Simulation summary

Pb8S4Se3Te [P-1], neutral Se-on-S antisite (site 2 of 2), 32-atom cell by PBEsol => calculated width of the largest electronic gap close to EF 0.213 eV, calculated electronic gap between occupied and empty levels 0.213 eV
Li2MgI4 [No. 65] by MS-B86bl => calculated width of the largest electronic gap close to EF 4.039 eV, calculated electronic gap between occupied and empty levels 4.039 eV
tetragonal SrTiO3, rhenium incorporated on the titanium sublattice (ReTi), site fraction 1/8 by TM => calculated width of the largest electronic gap close to EF 1.153 eV, calculated electronic gap between occupied and empty levels 0.141 eV; vs lab value: undoped SrTiO3 (I4/mcm): band gap 3.2 eV (single crystal, 4.2 K, spectroscopic ellipsometry)
VS2N3Cl2 [P-1] by HSE06+D3(BJ) => calculated width of the largest electronic gap close to EF 1.667 eV, calculated electronic gap between occupied and empty levels 1.667 eV
Rb2OsF2Cl4 [No. 12] by TPSSh (remark: doubtful) => calculated width of the largest electronic gap close to EF 1.474 eV
ScCrS3 [No. 148], neutral scandium antisite on the chromium site (ScCr), cell size N_atoms = 30 by DSH => calculated width of the largest electronic gap close to EF 1.992 eV, calculated electronic gap between occupied and empty levels 1.992 eV, net magnetic moment of the simulation cell (spin only) 15 Bohr magnetons, largest local spin magnetic moment μ_spin 3.151 Bohr magnetons
Sr2SnO4 [P42/ncm], Se substituting for Sn, 1 in 4 by RS-DDH => calculated width of the largest electronic gap close to EF 3.504 eV, calculated electronic gap between occupied and empty levels 3.504 eV; vs lab value: undoped Sr2SnO4 (Cmce): optical gap 4.6 eV (roughly, at an unstated temperature, by optical absorption)
Cd3Hg2Te5 [No. 8] by r²SCAN0+SOC => calculated width of the largest electronic gap close to EF 1.343 eV, calculated electronic gap between occupied and empty levels 1.343 eV
Al4N3P [No. 6], arsenic incorporated on the phosphorus sublattice (AsP), site fraction 1/4 by DD-r²SCANH => calculated width of the largest electronic gap close to EF 1.751 eV, calculated electronic gap between occupied and empty levels 1.751 eV
Sc4In2AlN7 [No. 44], neutral indium antisite on the scandium site (InSc) (site 4 of 4), cell size N_atoms = 28 by RS-DDH+SOC => calculated width of the largest electronic gap close to EF 2.485 eV, calculated electronic gap between occupied and empty levels 2.485 eV
CdZnS2 [No. 25], neutral oxygen interstitial (O_{i}), cell size N_atoms = 24 by HSE06 => calculated width of the largest electronic gap close to EF 2.253 eV, calculated electronic gap between occupied and empty levels 2.253 eV
CsSc2F7 [Cmmm], Lu substituting for Sc, 1 in 8 by HSE06 => calculated width of the largest electronic gap close to EF 7.961 eV, calculated electronic gap between occupied and empty levels 7.961 eV
beta-Y2Si2O7 [No. 12] by HSE12 => calculated width of the largest electronic gap close to EF 7.144 eV, calculated electronic gap between occupied and empty levels 7.144 eV
3R-CuAlO2 by HSE06 => calculated width of the largest electronic gap close to EF 3.528 eV, calculated electronic gap between occupied and empty levels 3.528 eV
Mg2ZrO4 [No. 227], neutral oxygen-site vacancy (VO), cell size N_atoms = 28 by r2SCAN => calculated width of the largest electronic gap close to EF 2.807 eV, calculated electronic gap between occupied and empty levels 1.915 eV
Ca2FePbO6 [No. 14] by r2SCAN (remark: not the ground state; doubtful) => calculated width of the largest electronic gap close to EF 0.317 eV
Y2Sc3GaN6 [No. 12], neutral scandium-site vacancy (VSc) (site 1 of 2), cell size N_atoms = 36 by HSE06 (remark: doubtful: the moment doesn't fit the electron count, so bands are partly filled on this k-mesh) => calculated width of the largest electronic gap close to EF 1.016 eV, calculated electronic gap between occupied and empty levels 0.000 eV, net magnetic moment of the simulation cell (spin only) 2.5 Bohr magnetons, largest local spin magnetic moment μ_spin 0.417 Bohr magnetons
Tl2Hg3Se4 [C2/c] by r²SCANh => calculated width of the largest electronic gap close to EF 2.046 eV, calculated electronic gap between occupied and empty levels 2.046 eV; vs lab value: optical gap 1.57 eV (at an unstated temperature)
GaTaO4 [No. 30], neutral gallium-site vacancy (VGa), cell size N_atoms = 24 by r2SCAN => calculated width of the largest electronic gap close to EF 2.923 eV, calculated electronic gap between occupied and empty levels 0.438 eV; vs lab value: undoped GaTaO4 (P2/c): band gap 4.61 eV (powder, diffuse reflectance)
MgCd3Hg2Te6 [P1], Ga substituting for Hg (site 1 of 2), 1 in 4 by HSE06 => calculated width of the largest electronic gap close to EF 0.596 eV, calculated electronic gap between occupied and empty levels 0.000 eV
SiO2 [No. 15], vanadium incorporated on the silicon sublattice (site 1 of 2), 16.7% V doping by HSE06 => calculated width of the largest electronic gap close to EF 2.993 eV, calculated electronic gap between occupied and empty levels 2.993 eV, net magnetic moment of the simulation cell (spin only) 1 Bohr magnetons, largest local spin magnetic moment μ_spin 0.787 Bohr magnetons; vs lab value: undoped SiO2 (amorphous): band gap 8.9 eV (approximate)
CaZn3F8 [No. 8], neutral fluorine interstitial (F_{i}), cell size N_atoms = 36 by PBEsol (remark: doubtful: the moment doesn't fit the electron count, so bands are partly filled on this k-mesh) => calculated width of the largest electronic gap close to EF 4.144 eV, calculated electronic gap between occupied and empty levels 0.000 eV
W2MoSe2Te4 [No. 156], neutral tellurium antisite on the selenium site (TeSe) (site 1 of 2), cell size N_atoms = 36 by r²SCAN+rVV10 => calculated width of the largest electronic gap close to EF 0.621 eV, calculated electronic gap between occupied and empty levels 0.621 eV
Ba2Cu2SSe2 [C2/m], Mg substituting for Cu, 1 in 8 by HSE06 => calculated width of the largest electronic gap close to EF 1.888 eV, calculated electronic gap between occupied and empty levels 0.000 eV